DFT results

At the r2SCAN level, NaSrRu₂O₆ (space group I4/mmm) shows a ΔEf of -1.72 eV/atom.

At the r2SCAN+rVV10 level, BaBiO₃ (barium bismuthate) (space group I4/m) shows a ΔEf of -2.07 eV/atom.

At the r2SCAN+rVV10 level, AgHgPd₂Te₂ (space group P4mm) shows a ΔEf of -0.17 eV/atom.

At the r2SCAN level, Sc3Mn3Fe10As8 (space group P4mm) shows a ΔEf of -0.43 eV/atom.

According to r2SCAN, Co₂GaAl₄ (space group Amm2) has a ΔEf of -0.37 eV/atom.

At the r2SCAN level, Al₃O₂ (space group P-3m1) shows a ΔEf of -2.04 eV/atom.

At the PBE level, Li₁₀Be₂O₇ (space group P-1) shows a ΔEf of -2.01 eV/atom.

According to r2SCAN, Rb₂PdTe₂ (space group Immm) has a ΔEf of -0.95 eV/atom.

At the r2SCAN+rVV10 level, Cs₆Cu₃Cl₁₀ (space group P1) shows a ΔEf of -1.74 eV/atom.

According to r2SCAN+rVV10, Cr₂ThO₆ (space group Fddd) has a ΔEf of -2.81 eV/atom.

At the r2SCAN+rVV10 level, lanarkite (monobasic lead sulfate) shows a ΔEf of -1.57 eV/atom. In experiments on Pb2O(SO4) (C2/m), the formation enthalpy is -1182 kJ/mol (lanarkite, 298 K).

At the r2SCAN+U level, Li3Ni3OF7 (space group R3m) shows a ΔEf of -2.48 eV/atom.

According to r2SCAN, CaAg₃Ge₂ (space group Imma) has a ΔEf of -0.08 eV/atom.

According to r2SCAN, CoCrN₂ (space group Pna2₁) has a ΔEf of -0.29 eV/atom.

According to PBE, orthorhombic cesium lead bromide has a ΔEf of -1.33 eV/atom.

At the r2SCAN+U level, Sr₂NiTaO₆ (space group R-3) shows a ΔEf of -2.80 eV/atom.

According to r2SCAN, CoFe₂O₂F₄ (space group P4₂/mnm) has a ΔEf of -2.12 eV/atom.

At the PBE0 level, Cs₃NiO₃ (space group Amm2) shows a ΔEf of -1.15 eV/atom.

According to r2SCAN, hexagonal lanthanum bromide has a ΔEf of -2.30 eV/atom. Measurements on LaBr3 (P63/m) find a formation enthalpy of -907.3 kJ/mol, or -2.351 eV/atom (powder, 298.15 K, solution calorimetry in HCl).

At the PBE0 level, CaSiF₆ (calcium hexafluorosilicate) (space group Fm-3m) shows a ΔEf of -3.68 eV/atom. Measurements on CaSiF6 (tetragonal) find a formation enthalpy of -2824 kJ/mol (298.15 K).

At the r2SCAN level, CaEu₃Cl₄F₄ (space group P4mm) shows a ΔEf of -3.50 eV/atom.

According to r2SCAN+rVV10, YCuBr₄ (space group I4₁/a) has a ΔEf of -1.48 eV/atom.

At the r2SCAN level, NaLi2 (space group P63/mmc) shows a ΔEf of 0.04 eV/atom.

According to HSE06+D3, Cr5Ga (space group C2/m) has a ΔEf of -0.04 eV/atom.